DFT results

| crystal | symmetry | case | theory | remark | result | measured |
|---|---|---|---|---|---|---|
| SrScS2 | R-3m | - | PBEsol | - | bulk elastic modulus 78 GPa | - |
| BaSrRhH5 | Imm2 | +2.4% [100] uniaxial strain, lateral dimensions fixed | PBEsol | - | electron effective mass 0.69 m0 | - |
| Y2Pt6B | Fm-3m | in the Sc2Pt6B lattice | PBEsol | - | mean density of states in a window of roughly ±0.2 eV centred on EF 0.634 states/eV per atom; single-crystal elastic constant C11 318.1 GPa; single-crystal elastic constant C12 252.2 GPa; single-crystal elastic constant C44 -77.18 GPa | - |
| ZrB12 | Fm-3m | biaxial ε∥ = +1.2%, (111) plane | r2SCAN | without LO-TO splitting | maximum zone-center phonon frequency (no LO-TO splitting) 1072 cm^-1 | unstrained ZrB12 (Fm-3m): highest zone-centre phonon = 1090 cm⁻¹ (single crystal, polarised Raman scattering) |
| CdHg4S2Se3 | Imm2 | - | PBEsol | - | cell volume per atom 27 Å³ per atom | - |
| LaNiCuSi2 | P4/nmm | +1% biaxial strain in the (001) plane | MS-PBEl | - | mean density of states in a window of roughly ±0.2 eV centred on EF 0.387 states/eV per atom | - |
| LiH3NBr | P21 | - | PBEsol | - | cell volume per atom 13 Å³ per atom | - |
| NaSbO3 | Cmcm | - | r2SCAN | - | electron effective mass 0.44 m0 | - |
| Ca4Zr4O11 | Amm2 | on the lattice of Sr4Zr4O11 | r2SCAN | - | mean nearest-neighbour distance 2.171 angstrom; average Ca-site bond length (first coordination sphere) 2.686 angstrom | - |
| Ni2CuIn2 | P-3m1 | under biaxial strain of +3% in the (0001) plane, other dimensions fixed | r2SCAN | - | mean density of states in a window of roughly ±0.2 eV centred on EF 0.582 states/eV per atom; elastic strain energy 21.40 meV per atom; avg. in-plane stress (+ = tension) 6.803 GPa | - |
| LaRhAl4Si2 | P4/mmm | - | r²SCAN+SOC | - | formation energy per atom -0.7 eV/atom | - |
| TiW | P42/mmc | - | AM05 | - | mean density of states in a window of roughly ±0.4 eV centred on EF 1.341 states/eV per atom | - |
| LaAlOSe2 | P4/nmm | - | HSE06 | - | theoretical lowest direct band-gap energy E_dir 2.240 eV | - |
| Sr3SnS | Pm-3m | - | MS2 | - | theoretical lowest direct band-gap energy E_dir 0.186 eV | - |
| RuRhNi3Al5 | P4mm | - | r2SCAN | - | theoretical band-gap energy 0.0 eV | - |
| 2H delafossite CuAlO2 | - | strained +4.5% in shear between [1-100] and [0001] | r2SCAN | - | elastic strain energy 2.588 meV per atom; shear stress component 1.845 GPa | - |
| ordered InP0.5As0.5 | Pm | biaxial ε∥ = +1%, (100) plane | PBEsol | - | cell volume per atom 27 Å³ per atom | - |
| InAlSb2 | P-4m2 | at 2 GPa | GLLB-SC | - | theoretical band-gap energy 1.3 eV | - |
| TaMo2S3Se3 | Cm | - | r²SCAN+D3(BJ) | - | crystallographic density Dx 6.649 g/cc; mean nearest-neighbour distance 2.457 angstrom; cell length a 12.60 angstrom; b 3.299 angstrom; c-axis lattice parameter 9.889 angstrom; angle between the a and c axes of the conventional cell 120.9 ° | - |
| Sr2SnGeP4 | I-4 | - | r2SCAN | doubtful: the cell is unstable against strain in DFT | single-crystal elastic constant C11 118.7 GPa; single-crystal elastic constant C12 46.61 GPa; single-crystal elastic constant C13 32.87 GPa; single-crystal elastic constant C33 41.69 GPa; single-crystal elastic constant C44 17.39 GPa | - |
| FeCo3Ru4Ni6 | Pm | - | r²SCAN+rVV10 | - | formation energy per atom 0.2 eV/atom | - |
| BeCu2TiTe4 | I-4 | - | PET-MAD-S 1.6 (machine-learned potential) | - | cell volume per atom 26 Å³ per atom | - |
| SrTa2O6 | P-31m | - | HSE06+BSE | - | ground-state direct-exciton binding energy 1.121 eV; lowest bright exciton energy 4.958 eV; refractive index n at 589 nm with electron-hole interaction 2.093 | - |
| CsK2MnSe4 | I-42m | - | HSE06 | - | formation energy per atom -0.8 eV/atom | - |